Computed values

barium hexafluoroplumbate (R$\bar{3}$m) by r2SCAN meta-GGA → cell volume per atom 15.9 A^3/atom [observed: volume = 15.08 Å³/atom (diffraction)]
Cu$_{3}$NiScTi$_{2}$W$_{2}$ (I4mm) by r2SCAN meta-GGA → cell volume per atom 14.4 A^3/atom
Sc3Re2Si3 (Cmcm) by r2SCAN meta-GGA → cell volume per atom 17.1 A^3/atom [observed: Sc3Re2Si3 (C2): volume = 18.20 Å³/atom (diffraction)]
AlLiPd$_{2}$ (Fm$\bar{3}$m) by r2SCAN meta-GGA → cell volume per atom 13.4 A^3/atom
Ca2VN3 (C2/c) by r2SCAN meta-GGA → cell volume per atom 14.0 A^3/atom [observed: volume = 14.09 Å³/atom (293 K, diffraction)]
Co3NiRh4Ga8 (Pm-3m) by r2SCAN meta-GGA → cell volume per atom 12.8 A^3/atom
AlO$_{12}$Sr$_{4}$Ti$_{3}$ (Im$\bar{3}$m) by r2SCAN meta-GGA → cell volume per atom 11.7 A^3/atom
TiFe5Si2 (P4/mmm) by r2SCAN meta-GGA → cell volume per atom 10.9 A^3/atom
KWO3 (Cmcm) by r2SCAN meta-GGA → cell volume per atom 13.6 A^3/atom
Ti3Ta3C5 (Cm) by r2SCAN meta-GGA → cell volume per atom 11.6 A^3/atom
Cd$_{13}$Li$_{2}$Sn$_{2}$Te$_{16}$ (P$\bar{4}$2m) by r2SCAN+rVV10 → cell volume per atom 34.7 A^3/atom
BaCs$_{5}$Pd$_{9}$Se$_{12}$ (Fmm2) by r2SCAN meta-GGA → cell volume per atom 28.7 A^3/atom
C$_{4}$NbTi$_{3}$ (I4/mmm) by r2SCAN meta-GGA → cell volume per atom 10.5 A^3/atom
BeAl2SiN4 (Pmn21) by r2SCAN meta-GGA → cell volume per atom 9.4 A^3/atom
Hf$_{2}$O$_{6}$Sn (Pbcn) by r2SCAN meta-GGA → cell volume per atom 12.2 A^3/atom
La$_{4}$O$_{12}$Ti$_{3}$ (P2$_{1}$/c) by r2SCANh → cell volume per atom 13.1 A^3/atom [observed: La4O12Ti3 (R-3): volume = 12.33 Å³/atom (diffraction)]
H$_{2}$Na$_{4}$Pt$_{5}$ (P4/mnc) by r2SCAN+rVV10 → cell volume per atom 15.6 A^3/atom
O$_{6}$RuTeTl (P$\bar{3}$1c) by r2SCAN meta-GGA → cell volume per atom 16.1 A^3/atom
Ag$_{2}$GaY (Pmma) by r2SCAN meta-GGA → cell volume per atom 21.2 A^3/atom
Y8Rh3Pt21 (Fm-3m) by r2SCAN meta-GGA → cell volume per atom 17.1 A^3/atom
S$_{4}$SiZn$_{2}$ (I$\bar{4}$2m) by r2SCAN meta-GGA → cell volume per atom 20.7 A^3/atom
HgIn$_{2}$Ir (P4$_{2}$/mnm) by r2SCAN+rVV10 → cell volume per atom 22.1 A^3/atom
Ca$_{5}$K$_{2}$S$_{2}$ (P$\bar{3}$m1) by r2SCAN+rVV10 → cell volume per atom 38.0 A^3/atom
Ce3Si3N (Cmcm) by r2SCAN meta-GGA → cell volume per atom 21.9 A^3/atom
FeRhSc$_{2}$ (Fm$\bar{3}$m) by r2SCAN meta-GGA → cell volume per atom 16.7 A^3/atom
F$_{3}$SnTl (R3c) by r2SCAN meta-GGA → cell volume per atom 20.5 A^3/atom
As$_{3}$Be$_{4}$Cs (R$\bar{3}$m) by r2SCAN+rVV10 → cell volume per atom 18.5 A^3/atom
NbMoC (P4/nmm) by r2SCAN meta-GGA → cell volume per atom 13.0 A^3/atom
AsB$_{3}$O$_{6}$ (P2$_{1}$2$_{1}$2$_{1}$) by r2SCAN meta-GGA → cell volume per atom 13.6 A^3/atom
Nb$_{2}$PbS$_{4}$ (R$\bar{3}$m) by r2SCAN+rVV10 → cell volume per atom 20.7 A^3/atom
NiPt (P6$_{3}$/mmc) by r2SCAN meta-GGA → cell volume per atom 13.3 A^3/atom
Co$_{12}$Li$_{2}$Ni$_{7}$ (P$\bar{6}$) by r2SCAN meta-GGA → cell volume per atom 10.6 A^3/atom